cubic Laves phase PuMn2: calculated and measured properties

### Volume
| source | value | notes |
|---|---|---|
| measured | 16.14 Å³/atom | diffraction |
| DFT (PBE) | 15.51 Å³/atom | calculated |

### Density
| source | value | notes |
|---|---|---|
| measured | 11.95 g/cm³ | Cu2Mg type, X-ray |
| DFT (PBE) | 12.63 g/cm³ | calculated |